Cs2FI (P4/mbm) by HSE06@PBE => theoretical widest gap near the Fermi level 4.114 eV, theoretical gap between filled and empty levels 4.114 eV
tetragonal silver gallium sulfide by HSE06@PBE => theoretical widest gap near the Fermi level 2.128 eV, theoretical gap between filled and empty levels 2.128 eV [experiment: band gap 2.7 eV (77 K, photoluminescence excitation)]
MgZn3S2Se2 (P3m1) by DFT (LDA) => theoretical widest gap near the Fermi level 1.363 eV, theoretical gap between filled and empty levels 1.363 eV
rhombohedral zinc aluminum sulfide (Zn3Al2S6) (R3, #146), substitutional indium impurity at the zinc site, site fraction 1/9 by DFT-PBEsol (remark: doubtful: the moment doesn't fit the electron count, so bands are partly filled on this k-mesh) => theoretical widest gap near the Fermi level 1.794 eV, theoretical gap between filled and empty levels 0.000 eV